compound	space group	case	observed	theory	remark	result
GeS	R3m	-	GeS (Pnma): band gap = 1.65 eV	GGA-PBE	-	computed band gap E_g 0.49 eV
4H-SiC	P6₃mc	-0.8% biaxial strain in the (0001) plane	unstrained SiC (cubic, F-43m): smallest direct gap = 6.0 eV (300 K)	PBE0	-	computed minimum direct band gap 5.290 eV
cubic BaTiO3	Pm-3m	-0.75% biaxial strain in the (001) plane	unstrained BaTiO3 (Pm-3m): volume = 12.87 Å³/atom (diffraction)	rigid-ion Morse (force field)	-	mean atomic volume 12.7 Å^3/atom
Ru4GeSi3	Pm	-	-	SevenNet-l3i5 (machine-learned potential)	-	lowest q = 0 optical phonon frequency ν_opt (minus sign if imaginary) 89.86 cm-1
C1 In3 Ni9	P4/mmm	-	-	MACE-MPA-0 (machine-learned potential)	-	second-order elastic constant C44 82.12 GPa; VRH Poisson's ratio 0.310; speed of sound (longitudinal, polycrystalline) 5.230 km s⁻¹; v_t (polycrystal) 2.746 km s⁻¹; elastic Debye temperature θ_D 393.5 K
LuScO2Br2	P4mm	-2.4% biaxial strain in the (001) plane	-	PBE+D3(BJ)	-	mean atomic volume 18.0 Å^3/atom
C1 Hf1 N3 Ti3	Amm2	+2.25% biaxial strain in the (100) plane	-	GGA-PBE	-	distance from nitrogen to the furthest atom in its first coordination sphere 2.298 Å; perpendicular strain ε_⊥ along the (100) normal -1.263 %
Ba2 O6 Sc1 Ta1	P4/mmm	-	-	GGA-PBE	without LO-TO splitting	highest phonon wavenumber at q = 0 (without LO–TO splitting) 716 cm-1
Al1 N2 Sc1	C2/m	-	-	LDA	-	directional harmonic mean hole mass ⟨1/m_h*⟩⁻¹ 0.415 mₑ
trigonal Te	P3₁21	-	highest zone-centre phonon = 141.1 cm⁻¹ (hexagonal (trigonal) tellurium, Raman)	GGA-PBEsol	without LO-TO splitting	highest phonon wavenumber at q = 0 (without LO–TO splitting) 125 cm-1
Bi6 Se1 Te5	P3m1	-2% uniaxial strain along [1-100]	-	PBE+D3(BJ)	-	mean atomic volume 32.7 Å^3/atom
Ti	Fm-3m	-	Ti (P63/mmc): shear modulus = 44.8 GPa (polycrystal, annealed); Ti (hcp): Young's modulus = 116 GPa (average)	r²SCAN	-	density of states N(E) averaged over approximately E_F ± 0.2 eV 1.552 states/eV per atom; mean Fermi velocity ⟨v_F⟩ 3.519 10⁵ m/s; Hill shear modulus 39.97 GPa; modulus of elasticity (Hill average) 107.1 GPa; second-order elastic constant C11 136.9 GPa; second-order elastic constant C12 99.11 GPa
Bi2 Ge1 Se2 Te2	I-4m2	-	-	GGA-PBE	-	cell length a 6.045 Å; length of lattice vector c 12.18 Å; theoretical density 6.741 g/cm³; mean nearest-neighbour distance 2.969 Å; minimum first-shell distance around Se 2.961 Å; distance from selenium to the furthest atom in its first coordination sphere 3.024 Å
La1 Lu1 Nb1 O8 Ta1	P2	+2% biaxial strain in the (010) plane, other dimensions held	-	AM05	-	directional harmonic mean hole mass ⟨1/m_h*⟩⁻¹ 2.027 mₑ
Al3 As2 P1	I-4m2	+2.25% uniaxial strain along [100]	-	GGA-PBEsol	-	energy difference ΔE with respect to the unstrained lattice 3.661 meV atom⁻¹; uniaxial stress (+ tensile, − compressive) 2.364 GPa
Ce3 In1	Pm-3m	-	-	GGA-PBEsol	-	heat of formation -0.15 eV atom⁻¹
As2 Ga1 In1	Cm	+0.8% uniaxial strain along [010]	-	GGA-PBEsol	-	cell length a 13.74 Å; unit-cell parameter b 4.181 Å; length of lattice vector c 7.193 Å; theoretical density 5.457 g/cm³; mean nearest-neighbour distance 2.501 Å; minimum first-shell distance around As 2.449 Å
Cr1 H2	Fm-3m	-	-	PET-OMat-S (machine-learned potential)	not the ground state	Hill shear modulus 26.89 GPa; modulus of elasticity (Hill average) 76.34 GPa; second-order elastic constant C11 200.2 GPa; second-order elastic constant C12 137.7 GPa; second-order elastic constant C13 135.0 GPa; second-order elastic constant C33 211.1 GPa
Mo1 O12 Te3	Im-3m	-	-	MACE-MPA-0 (machine-learned potential)	without LO-TO splitting	highest phonon wavenumber at q = 0 (without LO–TO splitting) 881 cm-1
Li2CaSi	Pm-3m	-	-	MACE-MPA-0 (machine-learned potential)	-	mean atomic volume 20.2 Å^3/atom
Au1 Cu1 Hf2 Si4	P-4m2	-0.8% biaxial strain in the (110) plane	-	PET-MAD-S 1.6 (machine-learned potential)	-	mean atomic volume 15.7 Å^3/atom
Al5 Pt1 W2	P4/mmm	-	-	EAM (force field)	-	lowest q = 0 optical phonon frequency ν_opt (minus sign if imaginary) 60.12 cm-1
Mg2 O6 Si1 Sn1	R3	+1.2% uniaxial strain along [0001]	-	PBE+D3(BJ)	-	energy difference ΔE with respect to the unstrained lattice 1.132 meV atom⁻¹; uniaxial stress (+ tensile, − compressive) 2.936 GPa
Au1 Mn1 O7 V2	C2	-	-	GGA-PBE	-	mean atomic volume 13.4 Å^3/atom